How well do first-principles methods describe Ag10Si4O13 (P-1)?

### Volume
| source | value | notes |
|---|---|---|
| experiment | 13.58 Å³/atom | diffraction |
| r²SCAN+D4 | 13.38 Å³/atom | calculated |
| r²SCAN | 13.61 Å³/atom | calculated |